r2SCAN+rVV10 predicts that TaPd [P4/nmm] has a volume of 16.2 Å³ per atom.
DFT (PBEsol) predicts that AgBiSe [Pnma] has a volume of 29.6 Å³ per atom.
PET-OMat-S (machine-learned potential) gives MgYNi$_2$Ga$_2$ [P$\bar{3}$m1, no. 164] a volume of 16.8 Å³ per atom.
GFN1-xTB (tight binding) predicts that SnSi3 [R3m] has a volume of 24.1 Å³ per atom.
DFT (r2SCAN) predicts that zinc hexafluorostannate [R$\bar{3}$, no. 148] has a volume of 13.3 Å³ per atom. As measured, ZnSnF6 (R-3) has a volume of 13.55 Å³/atom (diffraction).
DFT (r2SCAN) gives SrPbCdO$_2$ICl [Cm, no. 8] a volume of 24.5 Å³ per atom.
DFT (PBEsol) predicts that Nb$_2$RuMo$_2$ [I4/mmm, no. 139] has a volume of 15.8 Å³ per atom.
DFT (PBEsol) gives 8H-carborundum (+3% uniaxial strain parallel to [1$\bar{1}$00]) a volume of 10.6 Å³ per atom. Experimentally, unstrained SiC (8-layer polytype, P63mc) has a volume of 10.34 Å³/atom (diffraction).
PET-MAD-S 1.6 (machine-learned potential) gives ZrZnGa2 [P4/mmm] (at 1.5 GPa) a volume of 16.4 Å³ per atom.
PET-OMat-S (machine-learned potential) gives Sc2TiNbGe2 [P-4m2] a volume of 18.9 Å³ per atom.
hybrid DFT (HSE06) gives Mn$_2$CoAl [F$\bar{4}$3m, no. 216] ((110) plane strained biaxially by +1.5%) (remark: doubtful: the run may have ended in a false, metastable or unconverged electronic or spin state) a volume of 13.5 Å³ per atom.
DFT (PBEsol) predicts that ordered Mg$_{0.5}$Cd$_{0.25}$Zn$_{0.25}$O [R3m, no. 160] (+3% uniaxial strain parallel to [0001]) has a volume of 10.5 Å³ per atom.